RuNiSi₄ in R3̄m, under 2 GPa pressure by DFT (PBEsol) → volume 14 Å³/atom
Mg2PCl in R3m by vdW-DF-cx → elastic constant C33 28.54 GPa, elastic constant C44 8.65 GPa, Poisson's ratio (Hill average) 0.353
Zn₆S₂Se₃Te in Cm, under uniaxial strain of -3.6% in the [010] direction by DFT-LDA → theoretical band gap 0.7 eV
GaS, sheet, -1.6% uniaxial strain along the shortest lattice vector by PW91 → energy relative to the unstrained cell 1.891 meV/atom, uniaxial stress, positive in tension -1.240 N/m
ordered Mg₀.₅Cd₀.₅Te in I4̄2d by PBEsol+D3 → formation energy -0.5 eV/atom
rock-salt PbTe in Fm3̄m, (001) biaxial strain, ε = +2% by DFT (PBEsol) → theoretical band gap 0.7 eV [experimental value: unstrained PbTe (Fm-3m): band gap = 0.3 eV (298 K)]
PdPt₅ in P6̄m2 by EAM (force field) → bulk modulus 262 GPa
Sr₂BiNbO₆ in P4/mmm by DFT (PBE) → formation energy -2.3 eV/atom
PdAs₂ in I4/mmm, (001) biaxial strain, ε = -1.2% by PBE+D3(BJ) → density of states within about 0.2 eV of the Fermi level 0.415 states/eV per atom, mean Fermi velocity 7.781 10⁵ m/s, energy relative to the unstrained cell 2.069 meV/atom, mean in-plane stress, positive in tension -1.574 GPa
zinc-blende CdSe in F-43m by HSE06@PBE → theoretical band gap 1.3 eV [experimental value: band gap = 1.7 eV (sphalerite, 300 K, direct)]
Cd₃SeTe₂ in Imm2, (001) biaxial strain, ε = +2.25% by HSE06@PBE → theoretical band gap 1.2 eV
1:2 ordered perovskite Ba₃MgNb₂O₉, under 10 GPa pressure by r2SCAN meta-GGA → change in volume -5.870 %
InSbTe₃, sheet, +1.5% equibiaxial in-plane strain by PBEsol+D3+SOC (remark: doubtful) → electron affinity 4.6 eV
CsLiCrO4 in F-43m by AM05 (remark: without LO-TO splitting) → highest zone-center phonon 951 cm-1
Cs₂LiMnC₆N₆ in Fm3̄m, under uniaxial strain of -2% in the [110] direction by SevenNet-0 (machine-learned potential) → energy relative to the unstrained cell 0.114 meV/atom, uniaxial stress, positive in tension -0.132 GPa
PbSi₃C₂Ge₂ in P3m1, same cell size and shape as SnSi₃C₂Ge₂ by rev-vdW-DF2 → mean distance to the nearest neighbour 2.222 Å, mean distance from the Pb site to its first shell of neighbours 3.115 Å
rock-salt RbF in Fm3̄m by DFT (PBE) → formation energy -2.6 eV/atom [experimental value: formation enthalpy = -557.7 kJ/mol (B1, 298.15 K)]
β-InSe, (0001) plane strained biaxially by +1.6%, remaining dimensions unchanged by DFT (PBEsol) (remark: doubtful: the gap is so narrow that the bands may be crossed or inverted) → theoretical band gap 0.0 eV [experimental value: InSe (P63/mmc): band gap = 1.34 eV (as the energy of the lowest free exciton, at 17 K, by optical absorption, on a single crystal)]
ordered Hf₀.₇₅Zr₀.₂₅O₂ in Pmm2, under uniaxial strain of +1% in the [001] direction by DFT (PBEsol) (remark: doubtful) → hole mass (harmonic mean over directions) 1.201 m_e
LaAl3C3 in P63/mmc, at 3 GPa by PET-OMat-S (machine-learned potential) → volume 13 Å³/atom
Pt4Pd2GeSi2 in Immm, +3% uniaxial strain along [010] by PET-OMat-S (machine-learned potential) → volume 16 Å³/atom
HfGeN2 in P4/mmm by MACE-MPA-0 (machine-learned potential) → lowest optical phonon at the zone centre (negative if imaginary) -288.3 cm⁻¹
Sn₂GeS₃ in P3̄m1 by DFT (PBEsol) → density 5.093 g/cm³, mean distance to the nearest neighbour 2.783 Å, lattice constant a 3.963 Å, lattice constant c 9.740 Å, mean distance from the S site to its 6 nearest neighbours 2.807 Å
Sc2Ru3Cu3C2 in P-4m2 by DFT (PBE) → density 7.668 g/cm³, mean distance to the nearest neighbour 2.161 Å, lattice constant a 4.047 Å, lattice constant c 8.037 Å, mean distance from the Cu site to its 2 nearest neighbours 1.998 Å
TiWO₄ in Cmmm, (001) biaxial strain, ε = -1.2% by r2SCAN meta-GGA → theoretical band gap 0.0 eV
MgMnF4 in Cmmm, +3% uniaxial strain along [010] by HSE06 hybrid DFT → magnetic moment 0.8 μB/atom
NbMo₂GeSi₅ in Cm by MACE-MPA-0 (machine-learned potential) → volume 14 Å³/atom
LaCuS₂ in P2₁/c, under uniaxial strain of +1% in the [010] direction by HSE06 hybrid DFT → theoretical band gap 2.2 eV
Ta2O5 in Cmmm, +2% biaxial strain in the (100) plane, other dimensions held by RPBE → theoretical band gap 2.0 eV [experimental value: unstrained Ta2O5 (Amm2): band gap = 4.0 eV (powder, diffuse reflectance)]
simple cubic Bi in Pm3̄m, under 2 GPa pressure by LDA+SOC → density of states within about 0.2 eV of the Fermi level 0.578 states/eV per atom, mean Fermi velocity 12.62 10⁵ m/s
Ni2Ge in P63/mmc, on the lattice of Pt2Ge by DFT (PBEsol) → density of states within about 0.2 eV of the Fermi level 0.859 states/eV per atom, largest spin moment on one atom 0.000 μB
Hf2S3Se, sheet by DFT (PBEsol) → electron effective mass 0.36 m_e